Simulation summary

Formula  Symmetry  Case  observed  Functional  Cell volume per atom [Å3/atom]
PbCd3Se2S2  C2  -  -  DFT-LDA  26.7
HgNO2  P21/c  at p = 1.5 GPa  -  r2SCAN+D3(BJ)  15.5
Zr2ScAl  Pmm2  -  -  r2SCAN meta-GGA  21.4
AlGaZn  F-43m  -  -  r2SCAN+rVV10  17.4
AlOsMoLi  F-43m  under biaxial strain of +1.2% in the (001) plane  -  r2SCAN meta-GGA  13.9
B1 AlAs  -  -  AlAs (F-43m): volume = 22.67 Å³/atom (diffraction)  DFT-LDA  17.7
Zr2As  I4/mmm  -  -  HSE06 hybrid DFT  19.5
kesterite SnZnCu2Se4  -  -  SnZnCu2Se4 (I-42m): volume = 22.93 Å³/atom (diffraction)  r2SCAN meta-GGA  23.1
GaSF  R3m  at 8 GPa  -  rVV10  16.8
SrO2  Immm  -  SrO2 (I4/mmm): volume = 13.76 Å³/atom (diffraction)  DFT (PBEsol)  14.9
Al5In2As4Sb3  R3m  -  -  HSE06 hybrid DFT  27.1
CaBaTe2  P4/mmm  -  -  DFT (PBEsol)  37.1